Simulation summary

formula, symmetry, system, functional, remark, result, observed
monoclinic Rb2HOCl, "P2_1/m, #11", -, r2SCAN meta-GGA, -, "relative permittivity εr (electronic contribution, averaged over directions) 2.319; mean long-wavelength refractive index 1.523", -
CoNiAg, I4mm, -, r2SCAN meta-GGA, -, volumetric mass density 9.625 g cm⁻³; average nearest-neighbor distance 2.476 Å; lattice parameter along the a axis 2.660 Å; unit-cell edge length c 11.00 Å; mean bond length between the Ag site and its 12 nearest neighbours 2.725 Å, -
orthorhombic Cs2H2FBr3, "Fmm2, #42", with the lattice vectors of Cs2H2FCl3, optB88-vdW, -, lowest zone-center optical phonon frequency (negative if imaginary) -36.15 cm^-1, -
cubic Mg2NiAu, "Fm-3m, #225", -, HSE06 hybrid DFT, without LO-TO splitting, highest optical phonon frequency at Γ 289 cm^-1, -
CsLiSnCl6, P312, -, DFT (PBEsol), -, "relative permittivity εr (electronic contribution, averaged over directions) 2.710; mean long-wavelength refractive index 1.646; birefringence n∥ − n⊥ relative to the optic axis -0.071", -
hexagonal GaP, "P6_3/mmc, #194", -, RPA@r2SCAN, -, energy relative to zinc blende 531.5 meV per atom, -
delta′-Ti2N, I41/amd, -, DFT (PBEsol), -, formation enthalpy -1.45 eV atom⁻¹, Ti2N (P42/mnm): formation enthalpy = -397.4 kJ/mol (handbook value quoted as experimental)
monoclinic Cs2H2STe, "Pm, #6", -, DFT (PBEsol), -, atomic volume 34.3 Å^3/atom, -